Calculated properties

PBEsol gives Zr3HfAl2C2 (P-3m1) a calculated band gap of 0.0 eV.
PBEsol+D3(BJ) gives BiSb3S2Se2Te2 (Pm) (remark: doubtful: the gap is so narrow that the bands may be crossed or inverted) a calculated band gap of 0.1 eV.
r2SCAN gives Y3Sc3AsS5 (Cm) a calculated band gap of 0.0 eV.
PBEsol predicts that La3Cu4Si4 (I-43m) has a calculated band gap of 0.0 eV.
LDA predicts that SrCo3 (R-3m, No. 166) has a calculated band gap of 0.0 eV.
TASK predicts that Xe (Im-3m, No. 229) has a calculated band gap of 10.0 eV. Experimentally, Xe (Fm-3m) has a band gap of 9.33 eV (limit of the j=3/2 exciton series).
r2SCAN+rVV10 predicts that Sn4H8N2S2 (C2/c, No. 15) ((001)-plane biaxial strain: +2%) has a calculated band gap of 1.8 eV.
HSE06+D3(BJ) gives Hf2PtS2Se4 (Cm, No. 8) (uniaxially strained by +2% along [001]) a calculated band gap of 1.5 eV.
WC gives Ti3Ni3GeSi2 (Imm2, No. 44) a calculated band gap of 0.8 eV.
r2SCAN predicts that KNbO3 (Pm-3m, No. 221) (uniaxially strained by +3% along [001]) has a calculated band gap of 1.8 eV.
WC gives MgTaCo2 (Fm-3m) (on the lattice of MgZrCo2) a calculated band gap of 0.0 eV.
HSE06 gives NiPdZn10 (Imm2) (+2.25% uniaxial strain along [010]) a calculated band gap of 0.0 eV.
r2SCAN gives Nb4TiC3 (P63/mmc) a calculated band gap of 0.0 eV.
evGW@r2SCAN gives Ba2AgLiTe2F2 (P-4m2, No. 115) a calculated band gap of 3.7 eV.
GW (G0W0 from HSE06) predicts that ordered AlTe0.5Se0.5 (P3m1, No. 156) has a calculated band gap of 2.1 eV.
r2SCAN+rVV10 gives TiSn2Pt2Se10 (P3m1, No. 156) (uniaxially strained by +2.4% along [1-100]) a calculated band gap of 0.0 eV.
LDA predicts that NbAs (I41md, No. 109) ([100]–[001] shear strain: +0.75%) has a calculated band gap of 0.0 eV. Measurements on unstrained NbAs (I41md) find a band gap of 0 eV (metallic, no gap).
TM predicts that Mg8Ag6AlGa (I4/mmm) has a calculated band gap of 0.0 eV.
HSE06 predicts that Cu2ZnSiS2Se2 (Fmm2, No. 42) has a calculated band gap of 2.0 eV.
HSE06 predicts that Nb6Fe7 (R-3m) (at 8 GPa) has a calculated band gap of 0.0 eV.
r2SCAN predicts that ordered Cs0.5Rb0.5O (C2/c, No. 15) has a calculated band gap of 2.4 eV.
r2SCAN predicts that Na4CuBr5 (R3m) has a calculated band gap of 1.5 eV.
DD-RSH-CAM gives C22H12S4 (P-1) a calculated band gap of 3.0 eV.
BEEF-vdW gives Nb3Zr2W3 (Immm, No. 71) a calculated band gap of 0.0 eV.